Simulation summary

W₃GeSi₅ [Imm2, no. 44], -1.6% biaxial strain in the (001) plane / PBE / lattice constant a 3.197 Å / lattice parameter b 9.602 Å / lattice parameter c 7.982 Å / theoretical density 10.36 g cm⁻³ / avg. NN distance rNN 2.596 Å / smallest first-neighbour distance of germanium 2.649 Å
SbNbH₈ [Cmmm, no. 65] / PBE / calculated bandgap 0.0 eV
ScInN2 [R-3m] / PBE / calculated bandgap 1.9 eV
orthorhombic NiGe, +1.5% biaxial strain in the (001) plane / PET-OMAD-S (machine-learned potential) / mean atomic volume 13 Å³/atom; vs experimental value: unstrained NiGe (Pnma): volume = 13.40 Å³/atom (diffraction)
galena (PbS) / PBEsol / directionally averaged hole effective mass (harmonic mean) 0.124 m0; vs experimental value: hole mass = 0.1 m_e
InAlAsP [R3m, no. 160] / SevenNet-l3i5 (machine-learned potential) / heat of formation -0.4 eV/atom
Hf₂ZrSiO₈ [I4̄m2, no. 119], +1.5% biaxial strain in the (001) plane, other dimensions held / PBEsol / electron band mass 0.58 m0
AuCu3-type ScGa₃ / PBE (remark: doubtful) / density of states within about 0.2 eV of the Fermi energy 0.465 states/eV per atom / avg. Fermi velocity vF 5.933 10⁵ m/s